We ran r²SCAN on LuGa7(BF4)8 [I-42m] and found that its volume per atom is 17.5 Å³ per atom.
When CaLa11In8Ga12O48 [F222] is calculated with r2SCANh, the volume per atom is 13.5 Å³ per atom.
We ran r²SCAN on W56Mo8O [Cm] (non-spin-polarized) and found that its volume per atom is 15.8 Å³ per atom.
When MnFeCo6 [Amm2] is calculated with r²SCAN, the volume per atom is 11.4 Å³ per atom.
When ZrNi15Sb4 [P4/mmm] is calculated with r²SCAN, the volume per atom is 12.6 Å³ per atom.
When Rh3Sn2Si [P1] is calculated with r²SCAN, the volume per atom is 16.0 Å³ per atom.
We ran r²SCAN on NiZnBi [F-43m] and found that its volume per atom is 18.6 Å³ per atom.
We ran r²SCAN on Zr5AgSb3 [P63/mcm] and found that its volume per atom is 21.4 Å³ per atom.
We ran r²SCAN on PtInSn [F-43m] and found that its volume per atom is 22.2 Å³ per atom.
When ordered In0.25Ga0.75Se [P63mc] is calculated with r2SCAN+rVV10, the volume per atom is 25.7 Å³ per atom.
When spinel MgSc2S4 is calculated with r2SCAN+rVV10, the volume per atom is 21.4 Å³ per atom. Experiment gives it a volume of 21.43 Å³/atom (diffraction).
When CuSe2 [Pa-3] is calculated with r²SCAN, the volume per atom is 19.2 Å³ per atom. Experimentally, CuSe2 (Pnnm) has a volume of 19.43 Å³/atom (diffraction).